Sn2As2Te5 (space group P-3m1), -1.5% biaxial strain parallel to (0001), zero out-of-plane strain by HSE06 (remark: doubtful) -> theoretical electronic band gap 0.3 eV
tin(II) oxide (SnO) (space group Pnma), lattice fixed to that of PbO by HSE06 -> theoretical electronic band gap 2.0 eV [lab value: unstrained SnO (P4/nmm): band gap = 0.7 eV (indirect, approximate)]
CuS2C2O6F6 (space group P-1) by HSE06+D3(BJ) -> theoretical electronic band gap 3.9 eV
Pb3Si4C2Ge5 (space group R3m), on the lattice of Sn3Si4C2Ge5 by r²SCAN -> theoretical electronic band gap 0.0 eV
LiMn3O6 (space group C2/m) by TASK -> theoretical electronic band gap 0.7 eV
B1 yttrium(III) nitride, [001] axis strained uniaxially by +2% by HSE06 -> theoretical electronic band gap 1.1 eV [lab value: unstrained YN (Fm-3m): band gap = 1.5 eV]
ZrCo2SiGe (space group I4mm) by LDA -> theoretical electronic band gap 0.0 eV
Ti2Mo2CN (space group Imm2), -4.5% biaxial strain in the (100) plane by SCAN -> theoretical electronic band gap 0.0 eV
Y4SnAsS2 (space group P2/m), lattice fixed to that of Y4SnSbS2 by r²SCAN -> theoretical electronic band gap 0.0 eV
BeHg3S4 (space group R3m) by PBEsol (remark: doubtful: the gap is so narrow that the bands may be crossed or inverted) -> theoretical electronic band gap 0.0 eV
C18H12CuS12 (space group P-1), +1.5% biaxial strain in the (010) plane by HSE06+D3(BJ) -> theoretical electronic band gap 0.0 eV
AlBiS2 (space group P2/c) by r²SCAN -> theoretical electronic band gap 0.0 eV
RuRh2Al3 (space group P-3m1), on the lattice of RuNi2Al3 by mBEEF -> theoretical electronic band gap 0.0 eV
BeCdSeTe (space group P3m1) by GLLB-SC -> theoretical electronic band gap 2.2 eV
K2Ga2As3 (space group P21/c), +2.25% uniaxial deformation along [100], cell otherwise fixed by HSE06 -> theoretical electronic band gap 1.7 eV
α-arsenic, at p = 2 GPa by LDA+SOC -> theoretical electronic band gap 0.0 eV [lab value: As (Cmce) at ambient pressure: band gap = 0.29 eV (quoted from a scanning tunnelling study)]